First-principles data

With DFT-r2SCAN, we obtain for LaHgPO (space group P4/nmm) a lowest zone-centre optic mode frequency (negative when imaginary) of 18.99 1/cm. With DFT-r2SCAN, we obtain for Mo5Ta (space group Cmmm) (under 5 GPa pressure) a volume per atom of 16 Å³/atom. Calculations on ordered In0.5Ga0.5N (space group P3m1) (-3% [0001] uniaxial strain) with evGW@r²SCAN yield a calculated bandgap of 1.6 eV. Measurements on In0.5Ga0.5N (alloy, wurtzite, P63mc) find a band gap of 1.75 eV (film, 295 K, optical absorption). Calculations on PdBa (space group R-3m) with DFT-PBEsol yield an E_f of -0.5 eV per atom. Calculations on MoCrV3 (space group Cmcm) with DFT-r2SCAN yield a density ρ of 7.539 g cm⁻³, an a of 4.190 Å, a lattice parameter b of 14.85 Å, a c of 4.258 Å, an average distance from Cr to its 8 nearest neighbors of 2.574 Å and an average distance from Mo to its 8 nearest neighbors of 2.573 Å. With PET-MAD-S 1.6 (machine-learned potential), we obtain for Pt3CuAl2 (space group P3m1) (+2.4% biaxial strain in the (0001) plane) (remark: without LO-TO splitting) a maximum zone-center phonon frequency (no LO-TO splitting) of 407 1/cm. Calculations on Pt8Co (space group I4/mmm) with SevenNet-0 (machine-learned potential) yield a volume per atom of 15 Å³/atom. With DFT-HSE06, we obtain for Eu2O2Se (space group P-3m1) (-2% uniaxial strain along [11-20]) a largest atomic spin magnetic moment of 5.971 Bohr magnetons, an elastic strain energy of 3.311 meV per atom and a uniaxial stress σ (positive in tension) of -2.944 GPa. Calculations on chalcopyrite CuInS2 (space group I-42d) with DFT-PBEsol yield a bulk modulus of 76 GPa. In the lab, it shows a bulk modulus of 71.1 GPa (chalcopyrite). With DFT-HSE06, we obtain for HfLu2N3 (space group P-3m1) a density of states within about 0.4 eV of the Fermi energy of 0.145 states/eV per atom. With DFT-PBEsol, we obtain for Zn5Hg3S5Se3 (space group P3m1) (+1.2% (0001) biaxial strain) (remark: without LO-TO splitting) a maximum zone-center phonon frequency (no LO-TO splitting) of 320 1/cm. Calculations on BiN2F5 (space group Immm) ([010], [100] shear strain component = +3.6%) with HSE06+D3(BJ) yield a lowest zone-centre optic mode frequency (negative when imaginary) of 37.18 1/cm. With DFT-r2SCAN, we obtain for InCoSc2 (space group P4/mmm) (-1% (100) biaxial strain) (remark: without LO-TO splitting) a maximum zone-center phonon frequency (no LO-TO splitting) of 270 1/cm. Calculations on AgAuSn8 (space group C222) (+2% biaxial strain in the (100) plane) with DFT-r2SCAN yield a lowest zone-centre optic mode frequency (negative when imaginary) of 30.80 1/cm. Calculations on CdZn2STe2 (space group I-4m2) (+3% uniaxial strain along [001]) with DFT-HSE06 yield a calculated bandgap of 1.6 eV. With r²SCAN+D3(BJ), we obtain for post-perovskite MgGeO3 (space group Cmcm) a calculated bandgap of 3.8 eV. In the lab, MgGeO3 (Pbca) shows an optical gap of 5.68 eV (polycrystal, 295 K, diffuse reflectance).